formula	symmetry	case	theory	remark	highest optical phonon frequency at Γ [cm-1]	observed
Al5Sb3O3	Pmm2, No. 25	-	SOGGA	without LO-TO splitting	1049	-
Hg3Zn3Se5Te	P3m1, No. 156	-	Stillinger-Weber (force field)	without LO-TO splitting	318	-
Zn2AuLa3	P4/mmm, No. 123	-	DFT-PBEsol	without LO-TO splitting	125	-
Li4BaAs2	R-3m	-	DFT-PBEsol	without LO-TO splitting	406	-
Au2ZnSnS3Te	Cm	-	DFT-r2SCAN	without LO-TO splitting	339	-
BiVBaO6	P312, No. 149	-	DFT-r2SCAN	without LO-TO splitting	671	-
MgLiVO4	Cmcm	-	DFT-PBEsol	without LO-TO splitting	905	-
Al3V2	C2/m, No. 12	-	PET-OMAD-S (machine-learned potential)	without LO-TO splitting	371	-
NOF	P212121	-	HSE06+D3(BJ)	doubtful: it relaxed to a cell whose proportions differ from the given one's by over 8%; without LO-TO splitting	2065	-
Mg2SnK2Te4	C2/m, No. 12	-	PET-OMat-S (machine-learned potential)	without LO-TO splitting	286	-
L12 AlCu3	Pm-3m	-	DFT-PBEsol	without LO-TO splitting	302	-
beta-Sn	I41/amd	+1.5% uniaxial strain along [100]	optB88-vdW	without LO-TO splitting	118	unstrained Sn (beta-Sn, body-centred tetragonal, I41/amd): highest zone-centre phonon 125.1 cm⁻¹ (300 K, Raman scattering)
BaSr2AlO	P4/mmm	-	SevenNet-0 (machine-learned potential)	without LO-TO splitting	219	-
Sr3As2	P-3m1	-	DFT (LDA)	without LO-TO splitting	165	-
Ga2Ti4VTa	I4/mmm, No. 139	(001) biaxial strain, ε_∥ = +2%, ε_⊥ = 0	DFT-r2SCAN	without LO-TO splitting	263	-
Ta2Al	P63/mmc	-	vdW-DF3-opt2	without LO-TO splitting	354	-
PdBa2H4	I4/mmm, No. 139	-	PET-MAD-S 1.6 (machine-learned potential)	without LO-TO splitting	1651	-
BiCuO2	C2/m, No. 12	-	DFT-PBEsol	without LO-TO splitting	654	-
AuRb2Br	Fm-3m, No. 225	constrained to the Cs2AuBr lattice	PET-MAD-S 1.6 (machine-learned potential)	without LO-TO splitting	62	-
HgNb3	Pm-3n, No. 223	-	vdW-DF2	without LO-TO splitting	199	-
In6Ga2Mn	P-62m, No. 189	-	DFT-PBEsol	doubtful: it relaxed to a cell whose proportions differ from the given one's by over 8%; without LO-TO splitting	169	-
LiSr2AgO4	P4/mmm	-	AM05	without LO-TO splitting	569	-
NbB	Pnma, No. 62	-	DFT-r2SCAN	without LO-TO splitting	636	-
AlInCuLiTe4	I-4, No. 82	+2% uniaxial strain parallel to [110]	DFT-PBEsol	without LO-TO splitting	359	-